compound	symmetry	case	experiment	theory	result
Bi₄Sb₂Te₉	C2/m	-	-	PBE+D3(BJ)	ΔEf -0.19 eV/atom
Mg₄SeTe₃	P3m1	+1% biaxial strain in the (0001) plane, other dimensions held	-	DFT-PBE	lowest ω_opt(Γ) (< 0 if imaginary) 32.33 cm^-1; ε∞ (isotropic average) 5.335; directionally averaged long-wavelength refractive index 2.310
cubic NaTaO₃	-	-	volume 12.15 Å³/atom (diffraction)	MACE-MPA-0+D3(BJ) (machine-learned potential)	average volume per atom 12.5 A^3/atom
Ge₇Si₅	Cm	+3% shear strain between [001] and [010]	-	Tersoff (force field)	strain energy Es 3.295 meV atom⁻¹; shear stress component 1.634 GPa